DFT results

Task: estimate the r2SCAN result for Pb substituting for Al (site 3 of 4) in GaAlP2 (space group P3m1) (1 in 16).
Answer: substitution energy 2.9 eV

Task: estimate the HISS result for rutile F2Mg(110) (space group P42/mnm) (t_film = 13.1 Å) (remark: doubtful: it includes the strain energy of another functional's geometry).
Answer: surface energy γ 0.7 J m-2

Q: What does HSE06 give for tetragonal AlPtRuTi(110) (space group P4mm) (t_film = 4.4 Å)?
A: The computed band gap is 0.0 eV.

Task: estimate the vdW-DF-cx result for a neutral O self-interstitial in tetragonal BaNb2O6Ti2 (space group P4/mmm) (supercell of 33 atoms).
Answer: computed energy gap between occupied and unoccupied states 0.000 eV

Task: estimate the r²SCAN+rVV10 result for a neutral O interstitial in Ag6Cu5Al (space group Amm2) (36-atom cell).
Answer: density of states within about 0.4 eV of the Fermi energy 0.271 states/eV per atom

Task: estimate the HISS result for orthorhombic InO4Ta(100) (space group Cmmm) (t_film = 10.1 Å).
Answer: electron affinity χ 6.0 eV

Task: estimate the r2SCAN result for Sn substituting for In (site 1 of 2) in rhombohedral InO3Sc (space group R3) (on 1 of 8 sublattice sites).
Answer: lattice constant a 5.469 angstrom, lattice parameter c 14.87 angstrom, mean distance between the dopant and its 6 nearest neighbours 2.104 angstrom and change in cell volume per atom -0.466 %

Task: estimate the HISS+SOC result for the (010) surface of CaMg5Se6 (space group C2/m) (17.6 Å film).
Answer: computed band gap 2.3 eV

Task: estimate the LDA result for a thin (100)-oriented layer of Ag2Sn (film thickness ~7 Å).
Answer: density of states within about 0.2 eV of the Fermi energy 0.380 states/eV per atom

Q: What does PBEsol give for Al substituting for Zn in Mg3Pt3Zn2 (space group P63/mcm) (1 in 8) (remark: doubtful)?
A: The substitution energy is -0.8 eV.

Q: What does r²SCAN+rVV10 give for orthorhombic Fe5RuSi3Ti3 (space group Imm2) (remark: doubtful)?
A: The electron effective mass m* is 2.08 m_0.

Q: What does HSE06 give for orthorhombic AuInLa3Mg2Pt2(010) (space group Amm2) (t_film = 13.2 Å)?
A: The work function is 2.7 eV.

Task: estimate the AM05 result for double perovskite Ba2MoNiO6 (space group Fm-3m).
Answer: maximum local spin moment 1.562 μ_B
In experiments on it, the ordered moment is 2.04 μB (for Ni, by neutron diffraction, on a powder).

Q: What does PBEsol give for a (110) film of Ca4ZrPd5 (about 10 Å thick ({110} on the underlying cubic axes), with Cd for the outermost Ca)?
A: The ⟨dNN⟩ is 2.737 angstrom, the separation of the outermost nuclei along the surface normal is 7.071 angstrom and the dNN between a substituted site and the rest of the film is 2.767 angstrom.

Q: What does vdW-DF-cx give for monoclinic As2Ga3P(100) (space group C2) (t_film = 11.8 Å)?
A: The ionization potential is 4.9 eV.

Q: What does HSE06 give for Cl substituting for I (site 2 of 3) in triclinic Ge3I5La6 (space group P-1) (on 1 of 10 sublattice sites)?
A: The substitution energy is -0.9 eV.

Task: estimate the DD-r²SCANH result for a neutral Li interstitial in CsFeCl4 (space group Pnma) (24-atom cell).
Answer: computed energy gap between occupied and unoccupied states 2.596 eV, M_tot per cell 19 μ_B and maximum local spin moment 4.198 μ_B

Task: estimate the PBEsol result for a neutral Sn-on-Pb antisite defect in orthorhombic PbSnTe2 (space group Pmma) (32-atom supercell, elemental reference states).
Answer: energy of formation 0.2 eV

Task: estimate the r2SCAN result for tetragonal RhZn8(110) (space group I4/mmm) (t_film = 11.5 Å).
Answer: ⟨dNN⟩ 2.611 angstrom, vertical distance between the film's topmost and bottommost nuclei 9.687 angstrom and minimum interatomic distance 2.542 angstrom

Task: estimate the HSE06 result for monoclinic Mg2O8Si3 (space group C2/m).
Answer: minimum interatomic distance 1.731 angstrom

Task: estimate the r²SCAN+SOC result for Hf substituting for Zr (site 1 of 2) in tetragonal ordered Zr0.75Ti0.25N (space group I4/mmm) (doped with 16.7% hafnium).
Answer: density of states within about 0.4 eV of the Fermi energy 0.375 states/eV per atom

Q: What does PBEsol give for a neutral N interstitial in Y3Sc5N8 (space group Cm) (32-atom cell)?
A: The density of states within about 0.4 eV of the Fermi energy is 0.109 states/eV per atom.

Q: What does r2SCAN give for hexagonal C2GaGeHf4 (space group P-6m2)?
A: The lattice constant a is 3.290 angstrom, the lattice parameter c is 13.66 angstrom, the density is 11.41 g cm⁻³, the ⟨dNN⟩ is 2.425 angstrom and the minimum interatomic distance is 2.271 angstrom.

Task: estimate the r2SCAN result for Sr3Cd2P4 (space group C2/m).
Answer: heat of formation -1.0 eV per atom